## Hf2Si2SO7 [Cm], [100]–[010] shear strain: +3.6%
r2SCAN results
theoretical lowest direct band-gap energy E_dir: 4.219 eV

## ScAl3C3 [P6_3/mmc]
r2SCAN+rVV10 results
theoretical lowest direct band-gap energy E_dir: 1.748 eV

## 3R-WS2, at 0.5 gigapascals
HSE06@PBE results
theoretical lowest direct band-gap energy E_dir: 2.418 eV
measured: WS2 (3R, R3m) at ambient pressure: smallest direct gap = 2.06 eV (77 K, A exciton transition energy, exciton binding not added)

## NaLaSn2O6 [I-42m], (110) plane strained biaxially by +2%
SCAN results
theoretical lowest direct band-gap energy E_dir: 2.275 eV

## In2Al4P3As3 [Cm]
PBEsol results
theoretical lowest direct band-gap energy E_dir: 1.523 eV

## Al3B3N5P [P3m1]
HSE06 results
theoretical lowest direct band-gap energy E_dir: 0.643 eV

## Sc3Al2N5 [C2/m], (100) plane strained biaxially by -4.5%
LDA results
remark: doubtful: the gap is so narrow that the bands may be crossed or inverted
theoretical lowest direct band-gap energy E_dir: 1.094 eV

## NbVO5 [Cm], (001) plane strained biaxially by -2.4%
r2SCAN results
theoretical lowest direct band-gap energy E_dir: 2.463 eV

## WSSe [P-6m2]
optB88-vdW results
theoretical lowest direct band-gap energy E_dir: 1.410 eV
measured: WSSe (alloy, P63/mmc): optical gap = 1.77 eV (1 layer, micro-photoluminescence peak)

## PbCd5SeTe5 [P3m1]
HSE06@PBE results
theoretical lowest direct band-gap energy E_dir: 1.074 eV

## WO3 [Pm-3m], -1% uniaxial strain along [001]
GW (G0W0 from LDA) results
theoretical lowest direct band-gap energy E_dir: 2.397 eV
measured: unstrained WO3 (P21/c): smallest direct gap = 3.5 eV (direct optical gap, photoelectrochemical)

## K2PbSnBr6 [P4/mmm], at the lattice parameters of K2PbSnI6
HSE06@PBE results
theoretical lowest direct band-gap energy E_dir: 2.289 eV

## KAg2PS4 [I-42m], at 2 gigapascals
r2SCAN+D3(BJ) results
theoretical lowest direct band-gap energy E_dir: 1.695 eV

## CuGaAsCl [I2_12_12_1], (100) biaxial strain, ε_∥ = -2.4%, ε_⊥ = 0
HSE06 results
theoretical lowest direct band-gap energy E_dir: 1.499 eV

## In2GeSiO7 [Cm], (001) plane strained biaxially by +3.6%
PBEsol results
theoretical lowest direct band-gap energy E_dir: 2.090 eV

## ZrO2 [Pca21]
PBE0@PBE results
theoretical lowest direct band-gap energy E_dir: 6.750 eV
measured: ZrO2 (monoclinic, P21/c): smallest direct gap = 5.3 eV (electron energy loss spectroscopy)